Calculated properties

* CdAlSbSe (No. 160), biaxial ε$_{∥}$ = -3.6%, (0001) plane: LDA volume per atom 26.3 Å³ per atom
* NbCo$_{2}$Al$_{3}$ (No. 123): HSE06 volume per atom 12.9 Å³ per atom
* FrRbSeS$_{3}$ (No. 8): SG4 volume per atom 30.7 Å³ per atom
* VP (P-6m2): r2SCAN volume per atom 13.2 Å³ per atom [experiment: VP (P63/mmc): volume = 13.62 Å³/atom (diffraction)]
* CsSrTlCl6 (P312): r2SCAN volume per atom 38.1 Å³ per atom
* Sn$_{4}$ZnPbS$_{2}$Te$_{4}$ (No. 8): PBEsol volume per atom 29.1 Å³ per atom
* ScAg$_{2}$Si$_{2}$ (No. 139): vdW-DF-C09 volume per atom 17.3 Å³ per atom
* Cs$_{2}$NaAlF$_{6}$ (No. 225): r2SCAN volume per atom 15.8 Å³ per atom [experiment: Cs2NaAlF6 (R-3m): volume = 16.46 Å³/atom (diffraction)]
* In$_{3}$P$_{2}$Sb (No. 44): PET-MAD-S 1.6 (machine-learned potential) volume per atom 28.5 Å³ per atom
* Zn$_{4}$InGaO$_{7}$ (No. 194), biaxial ε$_{∥}$ = +1.2%, (0001) plane: BEEF-vdW volume per atom 12.6 Å³ per atom
* Ag2CdGeS4 (I-4): r2SCAN volume per atom 23.1 Å³ per atom
* Zr$_{2}$VB$_{4}$ (No. 71), biaxial ε$_{∥}$ = -1.2%, (001) plane: r2SCAN volume per atom 10.9 Å³ per atom
* InAlP2 (P-4m2), at 2 GPa: r2SCAN volume per atom 22.5 Å³ per atom
* W$_{3}$Ta$_{8}$Mo (No. 71): N12 volume per atom 16.9 Å³ per atom
* In2AlBi3 (Cm): PET-OMAD-S (machine-learned potential) volume per atom 27.9 Å³ per atom
* SnPb$_{2}$Si$_{5}$ (No. 8): PBEsol volume per atom 26.0 Å³ per atom
* CoPd$_{3}$ (No. 139): HSE06 volume per atom 14.7 Å³ per atom
* FePtNi10 (C2/m), -1.6% uniaxial strain along [010]: r2SCAN volume per atom 11.1 Å³ per atom
* AlIn$_{3}$AsSb$_{3}$ (No. 25): PBEsol volume per atom 31.4 Å³ per atom
* TiBr$_{2}$ (titanium(II) bromide) (No. 160): r²SCAN+rVV10 volume per atom 22.8 Å³ per atom
* AgBiO$_{3}$ (silver bismuthate) (No. 12): HISS+SOC volume per atom 15.3 Å³ per atom [experiment: AgBiO3 (R-3): volume = 14.81 Å³/atom (diffraction)]
* Sr2NiAuN (P4/mmm): PBEsol volume per atom 20.1 Å³ per atom
* beta-TaNO (P21/c): PET-MAD-S 1.6 (machine-learned potential) volume per atom 10.7 Å³ per atom [experiment: volume = 10.76 Å³/atom (diffraction)]
* WNbRuNi (No. 2): r²SCAN+rVV10 volume per atom 14.2 Å³ per atom